- Cu3AsS4 (I-42m): HSE06 formation energy per atom -0.31 eV atom⁻¹ [expt.: Cu3AsS4 (phase not stated): formation enthalpy -172.2 kJ/mol (298 K, EMF)]
- Cs2CaMgAs2 (P-4m2): r2SCAN+rVV10 (remark: doubtful) hole effective mass m_h* harmonically averaged over directions 1.853 m₀
- CsNa2O6RbTiZr (Amm2): PBEsol bulk modulus K 57 GPa
- Ba2CuSi (R3m): PET-OMAD-S (machine-learned potential) V/N 35.5 Å^3/atom
- BiTiZn (I4/mmm), [110], [001] shear strain component = +1.8%: r2SCAN near-Fermi-level density of states (DOS, window half-width ≈ 0.2 eV) 0.567 states/eV per atom, strain energy E_s 0.946 meV per atom, shearing stress 0.824 GPa
- Cd2MgO3SZn (Pm), +1.6% [010] uniaxial strain: HSE06 frequency of the lowest Γ-point optical mode (negative values denote imaginary frequencies) 68.10 cm^-1
- AgAsSc2Se2 (I-4m2): PBEsol CBM effective mass 1.08 m₀
- Na2InGaSe4 (I-4): r2SCAN hole effective mass m_h* harmonically averaged over directions 0.557 m₀
- Ti3Cu4 (I4/mmm), -0.5% uniaxial strain along [001]: PBEsol near-Fermi-level density of states (DOS, window half-width ≈ 0.2 eV) 0.537 states/eV per atom, spin polarization P close to the Fermi level 3.46 %, largest single-site spin moment (m_max) 0.245 Bohr magnetons, strain energy E_s 0.143 meV per atom, uniaxial stress σ (positive in tension) -0.782 GPa [expt.: unstrained Ti3Cu4 (I4/mmm): ordered moment 0.17 μB (single crystal, for Ti, 5 K, single-crystal neutron diffraction)]
- CuHfRuSi2 (I-4m2), (001) plane strained biaxially by +2.25%, remaining dimensions unchanged: PBEsol near-Fermi-level density of states (DOS, window half-width ≈ 0.2 eV) 0.666 states/eV per atom, strain energy E_s 17.06 meV per atom, mean in-plane stress (negative in compression) 8.018 GPa
- Ba2Cd3Ge4Mg (C222), +1% isotropic strain within the (001) plane: r2SCAN distance from magnesium to the furthest atom in its first coordination sphere 2.776 Å, out-of-plane strain normal to (001) -0.804 %
- Ga2BP3 (Cmc21): r2SCAN static k value 11.0